{"formula": "MgZnHfO4", "sg": "Cm", "xc": "r²SCAN+rVV10", "remark": "doubtful: it includes the strain energy of another functional's geometry", "formation energy per atom [eV per atom]": -2.98}
{"formula": "A15 V3Sn", "case": "(111) biaxial strain, ε = -1%", "experiment": "unstrained V3Sn (A15, Pm-3n): band gap = 0 eV (a metal, no gap)", "xc": "HSE12s", "computed Eg [eV]": 0.00}
{"formula": "SrRuO3", "sg": "P63mc", "case": "at 15 GPa", "experiment": "SrRuO3 (Pnma) at ambient pressure: volume = 12.08 Å³/atom (diffraction)", "xc": "HSE06", "volume per atom [Å³/atom]": 11.7}
{"formula": "CAl4Cl6O", "sg": "R3m", "xc": "LDA", "computed Eg [eV]": 2.26}
{"formula": "Cs2LiAlH6", "sg": "Fm-3m", "case": "keeping the Rb2LiAlH6 lattice", "xc": "LAK", "strong optical absorption onset E_onset at 10 μm⁻¹ [eV]": 5.191, "reflectance at 589 nm [%]": 11.09, "RI at 589 nm": 1.998, "absorption index k at 589 nm": 0.000, "RI at 193 nm": 2.708, "absorption index k at 193 nm": 1.162}
{"formula": "Cu8AgAu", "sg": "P2/m", "xc": "r²SCAN+SOC", "average DOS within approximately ±0.2 eV of the Fermi level [states/eV per atom]": 0.273}
{"formula": "C6H18F2N2Pd", "sg": "C2/m", "xc": "rVV10", "volume per atom [Å³/atom]": 7.8}
{"formula": "Xe", "sg": "P6_3/mmc", "case": "at 1.5 GPa", "xc": "EV93", "harmonic mean of the directional hole effective masses [m0]": 1.398}
{"formula": "Al3NP2", "sg": "P3m1", "xc": "r2SCAN", "harmonic mean of the directional hole effective masses [m0]": 0.398, "G_VRH [GPa]": 55.16, "VRH Young's modulus [GPa]": 141.4, "second-order elastic constant C11 [GPa]": 176.7, "second-order elastic constant C12 [GPa]": 69.60}
{"formula": "Cu4Hg2SiGeS4Se4", "sg": "P1", "case": "-1.6% biaxial strain in the (010) plane", "xc": "HSE06", "volume per atom [Å³/atom]": 21.0}
{"formula": "Mn3Co4Ga", "sg": "I4_1/amd", "xc": "PBEsol", "total magnetic moment per atom [μ_B/atom]": 1.50}
{"formula": "Mg8Cu5AuGe2", "sg": "C2/m", "case": "at 8 GPa", "xc": "BEEF-vdW", "average DOS within approximately ±0.4 eV of the Fermi level [states/eV per atom]": 0.274}
{"formula": "Sr2Ge3S8", "sg": "C2/m", "xc": "HSE06", "formation energy per atom [eV per atom]": -0.78}
{"formula": "MgCd4S3Te2", "sg": "R3m", "case": "ε_[0001] = -3%, uniaxial", "xc": "r2SCAN", "volume per atom [Å³/atom]": 28.5}
{"formula": "HfTiZr4In4", "sg": "P4/m", "xc": "PBEsol", "B0 [GPa]": 107}
{"formula": "YbPt5", "sg": "Cm", "xc": "r2SCAN", "volume per atom [Å³/atom]": 17.1}